First-principles data

NaNiO2 (100) surface (Pmmn), film 7.0 angstroms in thickness by r2SCAN+rVV10 → calculated electronic band gap 0.00 eV
ordered AlAs0.2Sb0.8 (100) surface (Imm2), film 8.6 angstroms in thickness by DFT-HSE06 → calculated electronic band gap 1.41 eV
Y5CS5 (C2/m) by r2SCAN+rVV10 → calculated electronic band gap 0.00 eV
MnAsSe4 (P-1) by HSE12s → calculated electronic band gap 0.00 eV
Sr3V2O8 (100) surface (C2), film 8.7 angstroms in thickness by DFT-HSE06 → calculated electronic band gap 4.71 eV [expt.: bulk Sr3V2O8 (R-3m): band gap = 3.45 eV (powder, 295 K, UV-visible diffuse reflectance)]
Ta2BP (P63/mmc) by MGGAC → calculated electronic band gap 0.00 eV
Hf3Si, (111) film, ca. 7 Å thick by DFT-r2SCAN → calculated electronic band gap 0.00 eV
InP (P42/mnm), (100) surface, 17.9 Å film by DFT-HSE06 → calculated electronic band gap 1.74 eV [expt.: bulk InP (sphalerite, F-43m): band gap = 1.35 eV (at Γ)]
NaFeF3 (Pnma) by DFT-r2SCAN → calculated electronic band gap 0.96 eV
SrRh2Sn2 (100) surface (I4/mmm), film 6.6 angstroms in thickness by HISS → calculated electronic band gap 0.00 eV
HfNb2Se6 (C2/m), sheet, 1 layer by r2SCAN+D3(BJ) → calculated electronic band gap 0.00 eV
W2Ga2Al7 (010) surface (C2/m), film 8.1 angstroms in thickness by DFT-r2SCAN → calculated electronic band gap 0.00 eV
BiInSe3 (100) surface (Pnma), film 4.9 angstroms in thickness by DFT-PBEsol → calculated electronic band gap 0.69 eV [expt.: BiInSe3 (alloy, R-3m): band gap = 0.85 eV (film, optical)]
SrCaAuAsO6 (Cm) by DFT-HSE06 → calculated electronic band gap 3.40 eV
CaYAgS3 (P21/m) by DFT-HSE06 → calculated electronic band gap 1.96 eV
IrB (100) surface (Cmcm), film 6.0 angstroms in thickness by DFT-HSE06 → calculated electronic band gap 0.00 eV
RuAsSe (001) surface (P21/c), film 8.5 angstroms in thickness by DFT-HSE06 → calculated electronic band gap 0.00 eV
ordered LiBa0.5Sr0.5Sb (11-20) surface (P-3m1), film 4.8 angstroms in thickness by DFT-HSE06 → calculated electronic band gap 1.27 eV
RuFe2Al3 (110) surface (P4/mmm), film 4.1 angstroms in thickness by DFT-HSE06 → calculated electronic band gap 0.00 eV
CaAg2GeF8 (Cmmm) by HISS → calculated electronic band gap 4.77 eV
Y2ZnAl (P4/mmm) by N12 → calculated electronic band gap 0.00 eV
ordered BaMnAl0.5In2.5 (I4/mmm) by DFT-HSE06 (remark: not the ground state) → calculated electronic band gap 0.00 eV
Mg2NbPd3 (P4/mmm) by DFT-HSE06 → calculated electronic band gap 0.00 eV
Zr4NS, (110) film, thickness ≈ 8 Å, indexed as {100} in the underlying tetragonal cell, Se substituted for the outermost S by DFT-HSE06 → calculated electronic band gap 0.00 eV
ordered Cd0.5Hg0.5Se (C2/c) by DFT-HSE06 → calculated electronic band gap 1.60 eV
AgIn2Sn2 (I4mm) by HISS → calculated electronic band gap 0.00 eV
Zr3SSe5 (Cm) by r2SCAN+D3(BJ) → calculated electronic band gap 0.69 eV
RhPt3 (110) surface (P4/mmm), film 7.8 angstroms in thickness by DFT-PBEsol → calculated electronic band gap 0.00 eV
AcOBr (100) surface (P4/nmm), film 4.3 angstroms in thickness by DFT-PBEsol → calculated electronic band gap 4.12 eV
Ti2WCu (P4/mmm) by DFT-HSE06 → calculated electronic band gap 0.00 eV
pseudobrookite-type Sc2TiO5 by DFT-HSE06 → calculated electronic band gap 4.99 eV
UBC (Cmcm), (100) surface, 7.2 Å film by PBEsol+SOC → calculated electronic band gap 0.00 eV